PBE0 gives orthorhombic SiS₂ a theoretical band gap of 4.48 eV.

TPSS gives In5As2Sb3 (R3m) a theoretical band gap of 0.00 eV. Experimentally, InAs0.4Sb0.6 (alloy, F-43m) has an optical gap of 0.1 eV (298 K, approximate composition of gap minimum; may be raised by Moss-Burstein shift, optical absorption).

WC gives AgAuCd₂Bi₂ (#160) (biaxially strained by +1% in the (0001) plane, cell otherwise fixed) a theoretical band gap of 0.00 eV.

r2SCAN+rVV10 gives LaPt₃Ga₂ (#191) a theoretical band gap of 0.00 eV.

r2SCAN gives InN a theoretical band gap of 0.00 eV. As measured, it has a band gap of 0.69 eV (wurtzite, 0 K).

r2SCAN gives hexagonal close-packed Zr ((101̄0)-plane biaxial strain: +1.5%) a theoretical band gap of 0.00 eV. Experimentally, unstrained Zr (P63/mmc) has a band gap of 0 eV (a metal, no gap).

PBEsol predicts that TaWAs2 (Pmm2) (-1.2% biaxial strain in the (100) plane) has a theoretical band gap of 0.00 eV.

HSE06@PBE predicts that Na6AsPO8 (P23) (at 7.5 GPa) has a theoretical band gap of 5.77 eV.

r2SCAN predicts that MnFe₂O₄ (#227) has a theoretical band gap of 0.00 eV. As measured, MnFe2O4 (Fd-3m) has an optical gap of 1.5 eV (nanostructure, 6 nm, diffuse reflectance).

optB88-vdW predicts that Pt₂Si₃C₃Sn₂ (#156) ((112̄0)-plane biaxial strain: -1.2%) has a theoretical band gap of 0.00 eV.

PBE predicts that WMo₃O₁₂ (#6) (biaxially strained by -1.5% in the (001) plane, cell otherwise fixed) has a theoretical band gap of 1.03 eV.

HSE06@PBE predicts that WMoSe₄ (#187) has a theoretical band gap of 1.19 eV. Experiment gives Mo0.5W0.5Se2 (monolayer, P63/mmc) an optical gap of 1.57 eV (monolayer, 300 K, photoluminescence).

GLLB-SC gives HfTiO4 (Pmn21) a theoretical band gap of 6.04 eV. Measurements on HfTiO4 (orthorhombic, Pbcn) find an optical gap of 3.42 eV (nanostructure, nanocrystalline sputtered film, allowed indirect transition, optical transmission).

LDA predicts that TaW3 (Pm-3n) (-1% biaxial strain in the (110) plane) has a theoretical band gap of 0.00 eV.

r2SCAN gives InGaO₃ (#155) a theoretical band gap of 2.31 eV. In experiments on InGaO3 (β-Ga2O3 type, C2/m), the band gap is 3.3 eV (approximate).

GW (G₀W₀@PBE) gives InAlN₂ (#156) a theoretical band gap of 1.71 eV. Measurements on Al0.5In0.5N (alloy, wurtzite, P63mc) find an optical gap of 2.56 eV (film, sputtered on sapphire, degenerate n-type 10^20-10^21 cm-3, Burstein-Moss shifted).